First-principles data

FK₃Pt (space group Pm-3m) by r²SCAN → bulk modulus 25 GPa
Y3O4F (space group Cmc21) by r²SCAN → bulk modulus 119 GPa
AgKMo₃O₁₀ (space group Pnma) by r²SCAN+U → bulk modulus 41 GPa
B₃C₂N₅ (space group P3m1) by r²SCAN+rVV10 → bulk modulus 214 GPa
LiMo₃S₈Ta (space group P6₃/mmc) by r²SCAN → bulk modulus 51 GPa
Te₂Th (space group P-3m1) by r²SCAN+rVV10 → bulk modulus 21 GPa
MgRe2N4 (space group Pnnm) by r²SCAN → bulk modulus 215 GPa
Al₂Be₂CaN₄ (space group P4/m) by r²SCAN → bulk modulus 179 GPa
Na₅Sb₄Te₁₀Y (space group I4₁/a) by r²SCAN → bulk modulus 33 GPa
As₂Ge₃TeZn₂ (space group P-4m2) by r²SCAN+rVV10 → bulk modulus 66 GPa
Cs₃IrLaO₆ (space group R-3c) by GGA-PBEsol → bulk modulus 45 GPa
Ba8Bi3AsSe2 (space group P1) by r²SCAN → bulk modulus 27 GPa
Cs₃NaPt₂Te₆ (space group C2/m) by r²SCAN+rVV10 → bulk modulus 33 GPa
PdS2O7 (space group Cmcm) by r²SCAN+rVV10 → bulk modulus 19 GPa
BiNi₅Si (space group I4/mmm) by r²SCAN → bulk modulus 142 GPa
O₁₉Sc₂Zr₈ (space group P-4m2) by r²SCAN+rVV10 → bulk modulus 212 GPa
Fe₄O₅ (space group Cmcm) by r²SCAN+U → bulk modulus 189 GPa; vs experimental value: bulk modulus = 190 GPa (single-crystal and powder X-ray diffraction in neon)
BaHf₄Lu₂S₁₂ (space group P-3) by r²SCAN+rVV10 → bulk modulus 40 GPa
C₃CeNb₂ (space group P-3m1) by r²SCAN → bulk modulus 235 GPa
AlB₃C₃ (space group R-3c) by r²SCAN → bulk modulus 190 GPa
MnRhPo (space group F-43m) by r²SCAN → bulk modulus 102 GPa
Al₂NaNd₃O₈ (space group Amm2) by r²SCAN → bulk modulus 170 GPa
CsScO2 (space group R-3m) by r²SCAN+rVV10 → bulk modulus 106 GPa
anatase-type O₂Zr (space group I4₁/amd) by r²SCAN → bulk modulus 185 GPa; vs experimental value: O2Zr (O2Zr type, 7-coordinated, P21/c): bulk modulus = 210 GPa
Pt₅Si₃ (space group Pbam) by r²SCAN → bulk modulus 190 GPa
Fe4AlSi3 (space group P4/mmm) by r²SCAN → bulk modulus 255 GPa
La2GeS (space group R-3m) by r²SCAN+rVV10 → bulk modulus 66 GPa
Na₂NiO₄Zn (space group C2/c) by r²SCAN → bulk modulus 127 GPa
CaCu₄Sn (space group F-43m) by GGA-PBEsol → bulk modulus 103 GPa
CsIr₂O₄ (space group P2₁/m) by r²SCAN → bulk modulus 83 GPa
AlY₃ (space group Pm-3m) by r²SCAN → bulk modulus 48 GPa
W16Mo15Sb (space group Immm) by r²SCAN → bulk modulus 290 GPa